DFT results

Task: estimate the PET-OMAD-S (machine-learned potential) result for Ba4Mg2In2Si3Ge [No. 42].
Answer: atomic volume 29.8 Å3/atom

Task: estimate the rev-vdW-DF2 result for SnBiVTe4 [No. 160].
Answer: atomic volume 30.1 Å3/atom

Task: estimate the rigid-ion Morse (force field) result for MnZrO3 [No. 148] (uniaxial [1-100] strain of +1.6%).
Answer: atomic volume 12.8 Å3/atom

Task: estimate the PET-OMAD-S (machine-learned potential) result for Ti2HfCN2 [No. 44] (uniaxial [100] strain of -0.5%).
Answer: atomic volume 10.3 Å3/atom

Task: estimate the RPBE result for Pd2GeSi [No. 31].
Answer: atomic volume 16.1 Å3/atom

Q: What does DFT (PBE) give for RuIrSi4 [R-3m]?
A: The atomic volume is 15.3 Å3/atom.

Task: estimate the DFT (PBEsol) result for Mg2Co3Ni3C2 [No. 99].
Answer: atomic volume 10.6 Å3/atom

Task: estimate the PET-MAD-S 1.6+D3(BJ) (machine-learned potential) result for strontium peroxide [No. 139].
Answer: atomic volume 13.8 Å3/atom
As measured, it has a volume of 13.76 Å³/atom (diffraction).

Q: What does PET-OMat-S (machine-learned potential) give for fluorite-type cobalt disilicide?
A: The atomic volume is 12.8 Å3/atom.
As measured, CoSi2 (Fm-3m) has a volume of 12.87 Å³/atom (diffraction).

Q: What does CHGNet 0.3.0 (machine-learned potential) give for PZT 50/50 [No. 160] (under biaxial strain of +1.6% in the (0001) plane)?
A: The atomic volume is 14.3 Å3/atom.

Task: estimate the DFT (PBEsol) result for Au3Pd2Cu2Al2 [No. 156].
Answer: atomic volume 14.8 Å3/atom

Q: What does rVV10 give for Pb2BiNbO6 [Pmm2]?
A: The atomic volume is 17.4 Å3/atom.